First-principles data

crystal	space group	case	measured	method	remark	result
Al1 As1 Cd1 Te1	R3m, No. 160	-	-	LDA	-	hole mass (harmonic mean over directions) 0.147 m_e
K2 Na2 O4 Sn1	C2/m, No. 12	on the lattice of K2Na2PbO4	-	HSE06	-	mean distance to the nearest neighbour 2.248 Å; mean distance from the Sn site to its 6 nearest neighbours 2.190 Å
Al1 S1 Sc1 Se3 Zn1	P1, No. 1	-	-	HSE06	-	calculated band gap 3.2 eV
As1 Mg2 P3 Si2	C2, No. 5	-	-	HSE06	-	calculated band gap 1.9 eV
Au3 Ge1	Pm-3m, No. 221	-	-	PBEsol	-	volume 17 Å³ per atom
Cd1 Li2 S1 Se1 Si1 Te2	Cm, No. 8	-	-	PBEsol	-	shear modulus (Hill average) 13.46 GPa; Young's modulus (Hill average) 35.62 GPa; highest zone-centre vibration of the computed cell 463.2 cm⁻¹; energy of mixing from Li2CdSiSe2Te2 and Li2CdSiS2Te2 in the Fmm2 structure -1.754 meV/atom; Poisson's ratio (Hill average) 0.323; longitudinal speed of sound in a polycrystal 3.480 km/s
ZrRu2Si	Fm-3m	-3% uniaxial strain along [001]	-	PBEsol	-	energy relative to the unstrained cell 15.32 meV/atom; uniaxial stress, positive in tension -11.42 GPa
Cd1 Mg2 Te4 Zn1	Pm, No. 6	-	-	LDA	-	electron effective mass 0.12 electron masses
chalcopyrite cadmium silicon arsenide	I-42d, No. 122	+2% biaxial strain in the (100) plane	unstrained CdSiAs2 (I-42d): band gap = 1.6 eV	HISS	-	calculated band gap 1.8 eV
Ba1 N1 Pt1	P4_2/mmc, No. 131	-	-	r2SCAN+SOC	-	calculated band gap 0.0 eV
F7 Lu1 Na1 Y1	Amm2, No. 38	-	-	PBEsol	doubtful	hole mass (harmonic mean over directions) 3.053 m_e
Ag4 Sb2 Sr1	R-3m, No. 166	+1% uniaxial strain along [11-20]	-	PET-OMat-S (machine-learned potential)	-	energy relative to the unstrained cell 0.232 meV/atom; uniaxial stress, positive in tension 0.341 GPa
Lu3C	Immm	-	-	HSE06	-	calculated band gap 0.0 eV
Ag1 Hf1 Ru1 Y1	P4mm, No. 99	-	-	HSE06	-	lowest optical phonon at the zone centre (negative if imaginary) 87.41 cm⁻¹
Ba1 Cl1 Lu1 O2	P4mm, No. 99	-	-	PBEsol	doubtful	hole mass (harmonic mean over directions) 1.727 m_e
CaSnO3	Cmcm	-	-	r2SCAN	-	calculated smallest direct gap 3.286 eV